Simulation summary

r2SCAN predicts that monoclinic ZrTh2Ca3P6 (C2/m, no. 12) has a calculated least direct gap with spin-orbit coupling of 0.71 eV. r²SCAN+rVV10 gives trigonal Zn2NaRbSb2 (P-3m1, no. 164) a calculated least direct gap with spin-orbit coupling of 0.83 eV. r²SCAN+rVV10 gives trigonal RuTlCsBr6 (P312, no. 149) a calculated least direct gap with spin-orbit coupling of 0.78 eV. r²SCAN+rVV10 predicts that monoclinic TlRbCs2Cl4 (P2/m, no. 10) has a calculated least direct gap with spin-orbit coupling of 4.19 eV. r²SCAN+rVV10 predicts that rhombohedral In2ScCsI6 (R3, no. 146) has a calculated least direct gap with spin-orbit coupling of 1.54 eV. r²SCAN+rVV10 gives NaTl2InBr4 (P2/m) a calculated least direct gap with spin-orbit coupling of 1.46 eV. r2SCAN predicts that orthorhombic TaSr2N3 (Cmc2_1, no. 36) has a calculated least direct gap with spin-orbit coupling of 2.84 eV. r²SCAN+rVV10 gives trigonal PbCs3Ge2Br9 (P-3m1, no. 164) a calculated least direct gap with spin-orbit coupling of 0.40 eV. r²SCAN+rVV10 predicts that orthorhombic CaTlBr3 (Cmcm, no. 63) has a calculated least direct gap with spin-orbit coupling of 3.92 eV. r2SCAN gives monoclinic Sn2PaLi3Se6 (C2/m, no. 12) a calculated least direct gap with spin-orbit coupling of 0.74 eV. r²SCAN+rVV10 gives trigonal Ca3Sb2 (P-3m1, no. 164) a calculated least direct gap with spin-orbit coupling of 1.74 eV. r2SCAN predicts that hexagonal ThSrN2 (P6_3/mmc, no. 194) has a calculated least direct gap with spin-orbit coupling of 1.14 eV. r2SCAN predicts that monoclinic AuIrS2O8 (C2/m, no. 12) has a calculated least direct gap with spin-orbit coupling of 1.78 eV. r²SCAN+rVV10 predicts that trigonal Bi2Sn2RbCs (P3m1, no. 156) has a calculated least direct gap with spin-orbit coupling of 0.19 eV. r2SCAN predicts that trigonal Ta2CaRa3O9 (P-3m1, no. 164) has a calculated least direct gap with spin-orbit coupling of 3.86 eV. r2SCAN predicts that rhombohedral OsNaO3 (R3, no. 146) has a calculated least direct gap with spin-orbit coupling of 1.88 eV. Experimentally, OsNaO3 (Pnma) has a band gap of 0.1 eV (extrapolated to 0 K, by optical conductivity). r²SCAN+rVV10 predicts that hexagonal AcHTe (P-6m2, no. 187) has a calculated least direct gap with spin-orbit coupling of 2.40 eV. r²SCAN+rVV10 predicts that tetragonal TiCs2I2Cl4 (I4/mmm, no. 139) has a calculated least direct gap with spin-orbit coupling of 1.29 eV. r²SCAN+rVV10 gives rhombohedral ScRbPo2 (R-3m, no. 166) a calculated least direct gap with spin-orbit coupling of 0.58 eV. r2SCAN gives triclinic TaY3O7 (P1, no. 1) a calculated least direct gap with spin-orbit coupling of 3.97 eV. r²SCAN+rVV10 gives tetragonal KCsPo (P4/nmm, no. 129) a calculated least direct gap with spin-orbit coupling of 1.33 eV. r2SCAN predicts that monoclinic TaScBa2S6 (P2_1/c, no. 14) has a calculated least direct gap with spin-orbit coupling of 1.01 eV. r2SCAN gives AcCdIO6 (P312) a calculated least direct gap with spin-orbit coupling of 2.78 eV. r2SCAN gives orthorhombic Li8Sb2Te (Immm, no. 71) a calculated least direct gap with spin-orbit coupling of 1.28 eV.